How well do first-principles methods describe LaGaBi2 (P6/mmm)?

Volume. Calculations give 28.59 Å³/atom with DFT-PBEsol, 30.35 Å³/atom with MACE-MPA-0 (machine-learned potential), 29.22 Å³/atom with r2SCAN+rVV10 and 29.66 Å³/atom with DFT-r2SCAN. Measurements give 29.10 Å³/atom (295 K, diffraction).

Lattice constant c. Calculations give 4.388 Å with DFT-r2SCAN. Experiment gives 4.394 Å (295 K, diffraction).

Lattice constant a. Calculations give 13.69 Å with DFT-r2SCAN. Experiment gives 13.548 Å (295 K, diffraction).